First-principles data

Calculations on a vacant sulfur site in SrAl₂S₄ (space group Cccm) with the study of a defect in DD-RSH-CAM (on r²SCAN's structures) yield a DD-RSH-CAM acceptor transition level of the defect relative to the valence band maximum of 4.94 eV, a min(ET − EV, EC − ET) for the deepest defect level in DD-RSH-CAM of 2.64 eV and an anion vacancy donor level below the conduction band minimum (DD-RSH-CAM) of 3.27 eV. Calculations on Cd(IO₃)₂ (space group C2/c) with a hybrid's calculation of manganese's light (HSE06 ΔSCF on r²SCAN+U's structure, scaled to measurement) yield an Eem(Mn²⁺) of 2.37 eV.